- ZnO: HSEsol highest phonon at Γ with LO-TO splitting 599 cm⁻¹; vs measured: zone-centre LO phonon = 574 cm⁻¹ (wurtzite, A1, bulk sample, Raman spectroscopy)
- SrGeO$_3$ (Pm-3m, no. 221): r2SCANh lattice constant a 3.790 Å
- Rh$_2$Si (Pnma, no. 62): BLYP volume 14 Å³ per atom
- InP: vdW-DF2 calculated band gap 0.0 eV; vs measured: band gap = 1.35 eV (300 K)
- body-centered cubic V: optB88-vdW isotropic shear modulus 20.1 GPa, isotropic Young's modulus 58.1 GPa, isotropic Poisson's ratio 0.448, elastic constant C11 266 GPa, elastic constant C12 146 GPa, elastic constant C13 146 GPa; vs measured: shear modulus = 47 GPa (300 K), Young's modulus = 133 GPa (293 K), Poisson's ratio = 0.364 (polycrystal, from measured ultrasonic longitudinal and shear speeds), C11 = 228 GPa (single crystal, 298 K, adiabatic), C12 = 119 GPa (cubic, single crystal, 293 K)
- crednerite CuMnO$_2$: DFT (PBEsol) formation energy -1.2 eV per atom
- PrLuSe$_3$ (Cmcm, no. 63): vdW-DF-cx lattice constant a 4.005 Å, lattice constant b 12.933 Å, lattice constant c 9.899 Å; vs measured: a = 4.005, b = 12.996, c = 9.865 Å (single crystal, 193 K, single-crystal X-ray diffraction, on the paper's own axes)
- CsCl-type CsBr (Pm-3m, no. 221): vdW-DF3-opt2 calculated least direct gap 4.44 eV; vs measured: band gap = 7.3 eV (CsCl type, mostly low-temperature values)
- kamiokite (Fe$_2$Mo$_3$O$_8$): DFT-LDA (remark: in its own antiferromagnetic order) magnetic moment 0.0 μB per atom
- Mg2Pb (Fm-3m): MS2 longitudinal speed of sound 3.72 km/s, transverse speed of sound 2.18 km/s, Debye temperature 241 K; vs measured: Debye temperature = 274 K
- EuIrGe$_3$ (I4mm, no. 107): r2SCAN meta-GGA spin moment of Eu 6.74 μB
- CrOCl (Pmmn): LAK bulk modulus 62 GPa; vs measured: bulk modulus = 29 GPa (orthorhombic FeOCl-type layered ambient phase, single crystal, single-crystal x-ray diffraction in diamond anvil cell)
- BaTi$_4$O$_9$ (Pmmn, no. 59): HSE06 hybrid DFT calculated least direct gap 4.74 eV
- Cr3B4 (Immm): AM05 lattice constant a 2.919 Å, lattice constant b 2.875 Å, lattice constant c 12.929 Å; vs measured: a = 2.952, b = 2.986, c = 13.02 Å (diffraction, on the paper's own axes)
- BN (F-43m, no. 216), at the r2SCAN geometry: r2SCAN with independent particles and G0W0's gap, at long wavelengths refractive index 2.00, birefringence 0.000; vs measured: refractive index = 2.117 (zincblende, nominally at 540-590 nm); BN (hexagonal layered (hBN), P63/mmc): size of the birefringence = 0.9 (single crystal, at 250 nm, optically negative, imaging spectroscopic ellipsometry)
- chalcopyrite MnGeAs$_2$: rVV10 calculated band gap 0.4 eV
- UO$_2$ (Fm-3m, no. 225): RPBE volume 14 Å³ per atom; vs measured: volume = 13.63 Å³/atom (diffraction)
- Be$_2$C (Fm-3m, no. 225): r2SCAN+D3 lattice constant a 4.296 Å; vs measured: a = 4.33 Å (CaF2 type)
- CaWO4 (I41/a): MS2 formation energy -2.7 eV per atom; vs measured: formation enthalpy = -1645.2 kJ/mol (scheelite, 298.15 K)
- Lu$_5$Sn$_3$ (P6$_3$/mcm, no. 193): r2SCAN meta-GGA cohesive energy 4.67 eV per atom
- cubic CsPbCl3 (Pm-3m): r2SCAN+rVV10 formation energy -1.8 eV per atom
- CuBa2TeO6 (C2/m, No. 12), with r2SCAN cell and atomic positions: PBE0 calculated least direct gap 4.32 eV
- La$_3$S$_4$ (I-43d, no. 220): optB88-vdW formation energy -2.3 eV per atom; vs measured: formation enthalpy = -401 kcal/mol (298 K)
- AlB2-type LuB$_2$ (P6/mmm, no. 191): r2SCAN+D3 formation energy -0.8 eV per atom